Within r2SCAN, Au3GaTe2Se2 (Fmm2) (1 + 1 superlattice) is found to have an atomic volume of 27.4 Å^3/atom.
Within PBEsol, orthorhombic Cr2FeAl (Immm, #71) is found to have an atomic volume of 11.3 Å^3/atom.
Within WC, rhombohedral Ca4CdSnPb (R-3m, #166) ((2,2) superlattice) is found to have an atomic volume of 30.8 Å^3/atom.
Within MS-B86bl, B27 TiSi is found to have an atomic volume of 14.9 Å^3/atom.
Measurements on GeO2 (P42/mnm) find a volume of 9.21 Å³/atom (diffraction). alpha-cristobalite GeO2 (P41212, #92) was studied in HSE06, where its atomic volume equals 15.6 Å^3/atom.
Within PBEsol, orthorhombic CoNiFeCu (Pmn21, #31) ((2,2) superlattice) is found to have an atomic volume of 10.8 Å^3/atom.
Within SOGGA, Pb2CdSnSe2S2 (Pm) (1 + 1 superlattice) is found to have an atomic volume of 24.5 Å^3/atom.
Ag2In2SeSTe2 (R3m) (2 + 2 superlattice) was studied in MACE-MPA-0 (machine-learned potential), where its atomic volume equals 31.3 Å^3/atom.
tetragonal Co4ZrTiSi4 (P4/mmm, #123) ((1,1) superlattice) was studied in PET-OMat-S (machine-learned potential), where its atomic volume equals 13.2 Å^3/atom.
Within HSE06, Nb2Mo2C3 (R-3m) (2 + 2 superlattice) is found to have an atomic volume of 11.8 Å^3/atom.
tetragonal ZrNbVMn (P4/mmm, #123) ((1,1) superlattice) was studied in r2SCAN, where its atomic volume equals 16.1 Å^3/atom.
cubic ScNi4Au (F-43m, #216) was studied in r2SCAN, where its atomic volume equals 12.9 Å^3/atom.
trigonal Hf2Zr2C2SeS (P3m1, #156) ((2,2) superlattice) was studied in r2SCAN, where its atomic volume equals 15.7 Å^3/atom.
Within LDA, MgRu2CoC (P4/mmm) is found to have an atomic volume of 11.8 Å^3/atom.
tetragonal LaCePt8 (P4/mmm, #123) ((1,1) superlattice) was studied in LDA+SOC, where its atomic volume equals 17.9 Å^3/atom.
Within PET-MAD-S 1.6 (machine-learned potential), hexagonal SnPbTe2 (P-6m2, #187) ((4,4) superlattice) is found to have an atomic volume of 34.3 Å^3/atom.
Within SevenNet-l3i5 (machine-learned potential), tetragonal Ti2Mo2GeSi (P4mm, #99) is found to have an atomic volume of 15.1 Å^3/atom.
rhombohedral Ca4Cu3Ag3Ga2 (R-3m, #166) ((1,1) superlattice) was studied in r2SCAN, where its atomic volume equals 19.7 Å^3/atom.
When GaPO4 (P3121) is measured, the volume is 12.74 Å³/atom (293 K, diffraction). GaPO4 (I-4) was studied in PBEsol, where its atomic volume equals 15.1 Å^3/atom.
When ZrC (Fm-3m) is measured, the volume is 12.98 Å³/atom (298 K, diffraction). Within HSE03, cubic ZrC is found to have an atomic volume of 12.9 Å^3/atom.
Within SOGGA, BaCuSb (P63/mmc) is found to have an atomic volume of 27.7 Å^3/atom.
Within r2SCAN, Ta2Mo3W3 (Pmmm) (1 + 1 superlattice) is found to have an atomic volume of 16.3 Å^3/atom.
monoclinic Rb2K2AgAuP2 (C2, #5) ((1,1) superlattice) was studied in HSE06, where its atomic volume equals 30.2 Å^3/atom.
HfFeIr2Co2AlGa (Pm) (2 + 2 superlattice) was studied in MACE-MPA-0 (machine-learned potential), where its atomic volume equals 13.9 Å^3/atom.